formula; symmetry; system; theory; remark; result; lab value
K2BaSrSb2; P-4m2; -; SevenNet-l3i5 (machine-learned potential); -; "elastic constant C44 5.48 GPa; Poisson's ratio (Hill average) 0.332; longitudinal speed of sound in a polycrystal 2.866 km/s; transverse speed of sound in a polycrystal 1.436 km/s; elastic Debye temperature 133.8 K"; -
La3NOSe2; C2/m; -; r²SCAN; -; volume 24.3 Å³ per atom; -
PbAgLiF₆; P312; -; r²SCAN; doubtful; "mean electronic relative permittivity 2.673; long-wavelength refractive index (mean over directions) 1.635"; -
GdGa3O6; R3; -1.2% uniaxial strain along [0001]; PBEsol+SOC; -; magnetic moment 0.70 μB per atom; -
AuCa₂; Cmce; ε_[100] = +1%, uniaxial; r²SCAN; -; longest distance from Ca to its first shell of neighbours 2.962 Å; -
NbS2; P63/mmc; on the lattice of NbSe2; HSE06+D3(BJ); -; computed band gap 0.00 eV; unstrained NbS2 (phase not stated): band gap = 0 eV (a metal, no gap)
YSbO₂F₂; P-4m2; -; HSE; -; computed band gap 1.98 eV; -
Al₃RuTa₂; R-3m; -; r²SCAN; -; "density 9.847 g/cm³; mean distance to the nearest neighbour 2.654 Å; lattice constant a 5.112 Å; lattice constant c 12.16 Å; mean distance from the Ta site to its 16 nearest neighbours 3.002 Å"; -
Al₄PAsSb₂; Pmm2; -; r²SCAN; -; hole mass (harmonic mean over directions) 0.256 m_e; -
SnHgCu₂S₄; I-42m; ε_[110] = -2%, uniaxial; HSE; -; computed smallest direct gap 0.789 eV; unstrained SnHgCu2S4 (I-42m): band gap = 0.9 eV (powder, diffuse reflectance)
Ga₃Ru₂Y; P6/mmm; -; HSE; -; computed band gap 0.00 eV; -
Ca3AlGa2Si2NbO14; C2; +0.5% uniaxial strain along [100]; GGA-PBEsol; -; "energy relative to the unstrained cell 0.102 meV/atom; uniaxial stress, positive in tension 0.551 GPa"; -